DFT results

Q: What does PET-OMat-S (machine-learned potential) give for Ga4FeMnO8 (F-43m, cubic) (remark: not the ground state)?
A: The volume is 11.2 Å³/atom.

Task: estimate the PBEsol result for tetragonal PbTiO3 (P4mm) (+1.6% uniaxial strain along [110]).
Answer: volume 12.5 Å³/atom
As measured, unstrained PbTiO3 (P4mm) has a volume of 12.66 Å³/atom (90 K, diffraction).

Q: What does SevenNet-l3i5 (machine-learned potential) give for CsCl-type AgLi?
A: The volume is 16.2 Å³/atom.
As measured, it has a volume of 15.90 Å³/atom (diffraction).

Q: What does LDA give for NaMgP (P63mc)?
A: The volume is 23.5 Å³/atom.

Task: estimate the PBE+SOC result for NaIF2 (R-3m, rhombohedral).
Answer: volume 23.8 Å³/atom

Task: estimate the GFN1-xTB (tight binding) result for rutile (titania) (under biaxial strain of -0.5% in the (001) plane).
Answer: volume 9.2 Å³/atom
When unstrained TiO2 (P42/mnm) is measured, the volume is 10.40 Å³/atom (diffraction).

Task: estimate the PBEsol result for SnIn2Cd3O8 (Cm, monoclinic).
Answer: volume 14.3 Å³/atom

Task: estimate the SevenNet-0 (machine-learned potential) result for Ni2LaBaO6 (P4/mmm, tetragonal).
Answer: volume 12.2 Å³/atom

Q: What does MACE-MPA-0 (machine-learned potential) give for Nb2Ti2ZrHfN6 (P3m1, trigonal) (under biaxial strain of -1.2% in the (0001) plane)?
A: The volume is 10.7 Å³/atom.

Task: estimate the SevenNet-l3i5 (machine-learned potential) result for Ag3CuNi2Sn2 (P-4m2) (-0.8% uniaxial strain along [100]).
Answer: volume 16.2 Å³/atom

Task: estimate the PBE result for VYTbC2 (Pnma, orthorhombic).
Answer: volume 16.7 Å³/atom

Task: estimate the vdW-DF result for Cu5Pt (C2/m, monoclinic).
Answer: volume 13.4 Å³/atom